Computed values

1. Ga2CoRh3 (P-3m1): PET-OMat-S (machine-learned potential) shear modulus (Hill average) 65.62 GPa, Young's modulus (Hill average) 175.9 GPa, elastic constant C11 291.6 GPa, elastic constant C12 142.8 GPa, elastic constant C13 121.4 GPa, elastic constant C33 299.8 GPa
2. Ni2ZrSi2 (I4/mmm), -1.2% equibiaxial strain in (001): r²SCAN strain normal to the (001) plane 1.161 %
3. L10 NiFe (P4/mmm), +0.5% biaxial strain in the (110) plane: vdW-DF2 net magnetic moment 1.62 μB/atom; vs expt.: unstrained Fe0.5Ni0.5 (alloy, Fm-3m): saturation moment per atom = 1.65 μB (magnetisation)
4. Pb2SnSTe2 (P3m1), -1.6% biaxial strain in the (0001) plane: LDA lowest optical phonon at the zone centre (negative if imaginary) 19.46 cm⁻¹
5. PtBaGe3 (I4mm): HSE volume 21.5 Å³/atom; vs expt.: volume = 21.31 Å³/atom (293 K, diffraction)
6. ZnZr5 (P-62m): GGA-PBEsol (remark: without LO-TO splitting) highest zone-center phonon frequency 191 cm-1
7. MoRh2Al (I4/mmm): HSE (remark: doubtful: it includes the strain energy of another functional's geometry) formation energy -0.57 eV/atom
8. Ru2VTiN2 (Imm2): HSE volume 11.0 Å³/atom
9. Pt4VTa3 (I4/mmm): r2SCAN+SOC formation energy -0.66 eV/atom
10. Ag5LiSb2O8 (P-4): MACE-MPA-0 (machine-learned potential) highest zone-centre vibration of the computed cell 633.0 cm⁻¹
11. RhTi3 (Pm-3n): r²SCAN volume 15.6 Å³/atom
12. V2Cu4RbCsS8 (Pm): optB88-vdW (remark: doubtful) mean electron effective mass 3.44 m_e
13. Cu3FeSi6N6 (P-31m): GGA-PBEsol formation energy 0.67 eV/atom
14. AgBrCl (P2/m): r2SCAN-L density of states within about 0.4 eV of the Fermi level 0.686 states/eV per atom
15. ZnAg2MgBa (Imm2): r²SCAN formation energy -0.18 eV/atom
16. InMgBi (F-43m), at 3 GPa: HSE density of states within about 0.2 eV of the Fermi level 0.220 states/eV per atom, mean Fermi velocity 7.839 10⁵ m/s
17. PtTiGe (P63/mmc): LDA (remark: doubtful: it includes the strain energy of another functional's geometry) formation energy -0.77 eV/atom
18. Fe2Sr2OS2Cl2 (I4/mmm): GGA-PBEsol (remark: without LO-TO splitting) highest zone-center phonon frequency 355 cm-1
19. ZrTi2NbN4 (P4/mmm): LDA (VWN) density of states within about 0.2 eV of the Fermi level 0.416 states/eV per atom
20. AlLa2Si (Amm2): HSE volume 27.5 Å³/atom
21. InPtRh2 (I4/mmm): GGA-PBEsol lowest optical phonon at the zone centre (negative if imaginary) 121.7 cm⁻¹, resistivity from phonons at 300 K (in the basal plane) 44.56 μΩ cm, resistivity from phonons at 300 K (along c) 57.47 μΩ cm, electron-phonon coupling constant λ 0.639, electrons' mean free path at 300 K 2.839 nm
22. HfGe2 (Fddd), fixed TiGe2 cell: r²SCAN density of states within about 0.2 eV of the Fermi level 0.260 states/eV per atom
23. Rh (P63/mmc): r²SCAN bulk modulus 283 GPa; vs expt.: Rh (fcc, Fm-3m): bulk modulus = 276 GPa (298 K, annealed)
24. InSc4YN6 (Pm): HSE volume 12.0 Å³/atom